Simulation summary

According to r2SCAN+U, MnSO3·H2O (space group #40) has a net moment of 0.00 μB/atom.
At the r2SCAN+U level, NiLi2F5 (space group #10) shows a net moment of 0.00 μB/atom.
At the r2SCAN+U level, MoBO3 (space group #167) shows a theoretical least direct gap of 3.80 eV.
At the DFT-HSE06 level, Re2NaCsO8 (space group #164) shows a theoretical band gap of 6.03 eV.
At the DFT-PBE level, RuFeSi2 (space group #225) shows a theoretical band gap of 0.00 eV.
According to DFT-PBE, CaCl2-type PtO2 has a bulk modulus of 205 GPa. As measured, PtO2 (Pa-3) has a bulk modulus of 314 GPa.
At the r2SCAN+rVV10 level, Zr2RhLiS6 (space group #148) shows an energy of formation of -1.43 eV/atom.
At the DFT-r2SCAN level, Al2NiLu (space group #63) shows an energy of formation of -0.68 eV/atom.
At the a learned potential, Reuss's bound at 300 K, on a structure that the potential relaxed and DFT didn't level, Ir2Ce2O7 (space group #227) shows a Reuss bulk modulus at 300 K by a learned potential of 193.6 GPa.
At the r2SCAN+U level, Mn3SrO4 (space group #47) shows an energy of formation of -2.21 eV/atom.
According to DFT-PBE, A-site-ordered perovskite Mn4Cu3CaO12 has a density of 5.62 g/cm³, an energy above competing phases of 26 meV/atom and a cohesive energy of 4.77 eV/atom.
At the DFT-r2SCAN level, CoZnS2 (space group #156) shows a largest atomic moment of 2.29 μB, a magnetisation of 0.00 T and a lead of parallel spins over the best other order of -118 meV per magnetic atom.
At the DFT-HSE06 level, IrAg2LiF6 (space group #148) shows a theoretical band gap of 3.05 eV.
At the DFT-r2SCAN level, Al4Pt4Y (space group #194) shows an energy of formation of -1.15 eV/atom.
According to DFT-r2SCAN, TaBiO3Te (space group #11) has a net moment of 0.00 μB/atom.
According to DFT-r2SCAN, LiBe2BO3F2 (space group #5) has a density of 2.11 g/cm³, an energy above competing phases of 46 meV/atom and a cohesive energy of 5.85 eV/atom.
According to r2SCAN+rVV10, BiRaO2I (space group #141) has an energy of formation of -1.99 eV/atom.
At the DFT-r2SCAN level, Th2CN (space group #141) shows a density of 11.06 g/cm³, a cohesive energy of 7.17 eV/atom and a states at Fermi level of 0.33 per eV per atom.
According to r2SCAN+U, RuCrLaNaO6 (space group #4) has a net moment of 0.00 μB/atom.
According to DFT-r2SCAN, TaLuO4 (space group #14) has a density of 10.17 g/cm³, an energy above competing phases of 62 meV/atom and a cohesive energy of 7.40 eV/atom. When TaLuO4 (phase not stated) is measured, the density is 9.75 g/cm³.
According to r2SCAN+rVV10, ReRb2Br6 (space group #164) has a volume of 31.4 Å³/atom.
According to DFT-r2SCAN, Ti5NiN3 (space group #123) has a bulk modulus of 208 GPa.
At the DFT-HSE06 level, LiCsGe2 (space group #227) shows a theoretical least direct gap of 0.97 eV.
At the DFT-r2SCAN level, Be4KSbO7 (space group #156) shows a net moment of 0.00 μB/atom.
According to DFT-r2SCAN, SnOsW (space group #216) has a net moment of 0.00 μB/atom.
At the DFT-HSE06 level, LiCsCl2 (space group #129) shows a net moment of 0.00 μB/atom.
At the r2SCAN+rVV10 level, CoPa2Sb4 (space group #115) shows a volume of 23.8 Å³/atom.
According to DFT-r2SCAN, ZnPbF4 (space group #88) has an energy of formation of -2.55 eV/atom.
According to DFT-HSE06, LaLuB2O6 (space group #148) has a volume of 12.6 Å³/atom.
According to PBE0, LuLiO2 (space group #10) has a net moment of 0.00 μB/atom.
According to DFT-r2SCAN, Al2K2Sb2O7 (space group #164) has a density of 3.64 g/cm³, an energy above competing phases of -44 meV/atom and a cohesive energy of 4.94 eV/atom.
At the r2SCAN+rVV10 level, Sn2CaCl6 (space group #38) shows a theoretical band gap of 3.20 eV.